{"formula": "MnN2Se2", "sg": "P-3m1", "case": "(0001) biaxial strain, ε = -3%", "xc": "DFT-PBEsol", "DOS within ~0.2 eV of E_F [states/eV per atom]": 0.261, "spin polarization near the Fermi level [%]": -49.62, "largest atomic spin magnetic moment [μB]": 2.781}
{"formula": "CoMgO6Zn2", "sg": "R3", "case": "under 5 GPa pressure", "xc": "DFT-r2SCAN", "DOS within ~0.2 eV of E_F [states/eV per atom]": 0.333, "spin polarization near the Fermi level [%]": -99.81, "largest atomic spin magnetic moment [μB]": 1.080}
{"formula": "NbCu2Al", "sg": "Fm-3m", "xc": "SOGGA", "DOS within ~0.2 eV of E_F [states/eV per atom]": 0.722, "average Fermi velocity [10⁵ m/s]": 3.007, "modulus of rigidity (Hill average) [GPa]": 45.85, "Young's modulus (Voigt–Reuss–Hill average) [GPa]": 126.2, "c11 [GPa]": 196.0, "c12 [GPa]": 157.2}
{"formula": "CGeSi4Sn2", "sg": "Pm", "case": "under 6 GPa pressure", "xc": "vdW-DF3-opt1", "DOS within ~0.2 eV of E_F [states/eV per atom]": 0.115}
{"formula": "InLu2Si2", "sg": "Immm", "xc": "DFT-r2SCAN", "DOS within ~0.2 eV of E_F [states/eV per atom]": 0.403}
{"formula": "Co2NiRh", "sg": "Pmm2", "case": "(001) biaxial strain, ε = +1.5%", "xc": "rMS-RPBEl", "DOS within ~0.2 eV of E_F [states/eV per atom]": 0.771, "average Fermi velocity [10⁵ m/s]": 3.439, "spin polarization near the Fermi level [%]": -39.77, "largest atomic spin magnetic moment [μB]": 1.975}
{"formula": "Au4CuIn4", "sg": "I-42m", "xc": "DFT-PBEsol", "DOS within ~0.2 eV of E_F [states/eV per atom]": 0.327}
{"formula": "FeMo4", "sg": "I4/m", "xc": "DFT-PBEsol", "DOS within ~0.2 eV of E_F [states/eV per atom]": 0.781, "spin polarization near the Fermi level [%]": 18.12, "largest atomic spin magnetic moment [μB]": 2.255}
{"formula": "Ti2ZrSe2Te4", "sg": "P3m1", "case": "-1.6% biaxial strain in the (0001) plane", "xc": "DFT-PBEsol", "DOS within ~0.2 eV of E_F [states/eV per atom]": 0.634}
{"formula": "Cu3Fe", "sg": "I4/mmm", "xc": "DFT-HSE06", "DOS within ~0.2 eV of E_F [states/eV per atom]": 0.194, "spin polarization near the Fermi level [%]": 20.64, "largest atomic spin magnetic moment [μB]": 3.483}
{"formula": "AlSe4Ta", "sg": "P2/m", "xc": "v2-sregTM", "DOS within ~0.2 eV of E_F [states/eV per atom]": 0.169}
{"formula": "BInPSb", "sg": "Pmmm", "xc": "mBEEF", "DOS within ~0.2 eV of E_F [states/eV per atom]": 0.427}
{"formula": "Pb3Si6C", "sg": "Imm2", "xc": "TASK", "DOS within ~0.2 eV of E_F [states/eV per atom]": 0.141}
{"formula": "beta-MnO2", "xc": "DFT (LDA)", "DOS within ~0.2 eV of E_F [states/eV per atom]": 0.375, "largest atomic spin magnetic moment [μB]": 2.283, "observed": "ordered moment = 2.34 μB (for Mn)"}
{"formula": "Sr2Os4GeP3", "sg": "Amm2", "xc": "vdW-DF-C09", "DOS within ~0.2 eV of E_F [states/eV per atom]": 0.389}
{"formula": "BaCdCu2P2", "sg": "P-3m1", "case": "at the lattice parameters of BaMgCu2P2", "xc": "DFT-r2SCAN", "DOS within ~0.2 eV of E_F [states/eV per atom]": 0.090}
{"formula": "ordered Lu2In0.5Ga0.5N", "sg": "P-6m2", "case": "at the lattice parameters of Y4InGaN2", "xc": "MS0", "DOS within ~0.2 eV of E_F [states/eV per atom]": 0.482}
{"formula": "BaFeLaMg2", "sg": "P4/mmm", "case": "+2% (001) biaxial strain, out-of-plane dimension fixed", "xc": "DFT-PBEsol", "DOS within ~0.2 eV of E_F [states/eV per atom]": 0.948, "strain energy [meV per atom]": 4.981, "⟨σ_∥⟩ (tension positive) [GPa]": 1.405}
{"formula": "Au5Sn", "sg": "C2/m", "xc": "DFT-PBEsol", "DOS within ~0.2 eV of E_F [states/eV per atom]": 0.280}
{"formula": "AsCsCu", "sg": "C2/m", "xc": "vdW-DF3-opt2", "DOS within ~0.2 eV of E_F [states/eV per atom]": 0.676}
{"formula": "MgIrLi2", "sg": "P4/mmm", "xc": "DFT (LDA)", "remark": "doubtful", "DOS within ~0.2 eV of E_F [states/eV per atom]": 0.448, "average Fermi velocity [10⁵ m/s]": 5.607}
{"formula": "Ir4PdTa5", "sg": "P4/mmm", "xc": "DFT (LDA)", "DOS within ~0.2 eV of E_F [states/eV per atom]": 0.736}
{"formula": "CuGe6Y2", "sg": "Amm2", "xc": "SCAN", "DOS within ~0.2 eV of E_F [states/eV per atom]": 0.229}
{"formula": "Ti5WRu4", "sg": "P4/mmm", "case": "at 2 GPa", "xc": "DFT-PBEsol", "DOS within ~0.2 eV of E_F [states/eV per atom]": 0.466}